{"compound": "Pb2ZnNSb", "space_group": "P21/m", "method": "N12-SX", "calculated band gap [eV]": 0.00}
{"compound": "H₄MnO₂Cl₂", "space_group": "C2/m", "system": "+3% [001] uniaxial strain", "method": "LDA+U", "remark": "not the ground state", "calculated band gap [eV]": 3.68}
{"compound": "NbHfS₄", "space_group": "P3̄m1", "system": "using the HfNbSe₄ cell parameters", "method": "HSE03", "calculated band gap [eV]": 0.00}
{"compound": "Ga₅Ir₂", "space_group": "C2/c", "system": "-3% [010] uniaxial strain", "method": "HSE06", "calculated band gap [eV]": 0.00}
{"compound": "Cs2InCrBr6", "space_group": "Fm-3m", "method": "PBEsol", "remark": "not the ground state", "calculated band gap [eV]": 0.74}
{"compound": "CdPt₆Sc", "space_group": "P4/mmm", "system": "using the ScPt₆Zn cell parameters", "method": "HSE06", "calculated band gap [eV]": 0.00}
{"compound": "MnMgSe₂", "space_group": "P4̄m2", "system": "P = 6 GPa", "method": "HSE06", "calculated band gap [eV]": 2.26}
{"compound": "In2AsSb", "space_group": "P1", "experiment": "InAs0.50Sb0.50 (alloy, zinc blende, F-43m): band gap 0.11 eV (film, 5 K, magneto-infrared transmission)", "method": "PBEsol", "calculated band gap [eV]": 0.00}